## monoclinic GaAlP2 (Cm)
GFN1-xTB (tight binding) results
volume: 21.9 Å³/atom

## Mg2PBr (P3m1), -1.2% biaxial strain in the (0001) plane
SevenNet-l3i5 (machine-learned potential) results
volume: 22.7 Å³/atom

## orthorhombic MnPtTe2 (Pmma), +2% uniaxial strain parallel to [100]
r²SCAN results
remark: doubtful: it relaxed to a cell whose proportions differ from the given one's by over 8%
volume: 22.9 Å³/atom

## orthorhombic barium titanium oxide, -1.6% (001) biaxial strain
rigid-ion Morse (force field) results
remark: doubtful
volume: 12.5 Å³/atom
observed: unstrained BaTiO3 (Amm2): volume 12.85 Å³/atom (diffraction)